sinoite (Si2N2O)
functional: PBEsol
remark: without LO-TO splitting
highest Γ-point phonon frequency: 1059 cm^-1

thortveitite-type Mn2P2O7
functional: CHGNet 0.3.0 (machine-learned potential)
atomic volume: 11.9 A^3/atom
lab value: volume = 11.45 Å³/atom (diffraction)

TaSbO5 (Pm)
functional: PET-OMat-S (machine-learned potential)
compression modulus: 177 GPa

NiBr2 (R-3m)
functional: LDA+U
magnetization M: 0.67 μB/atom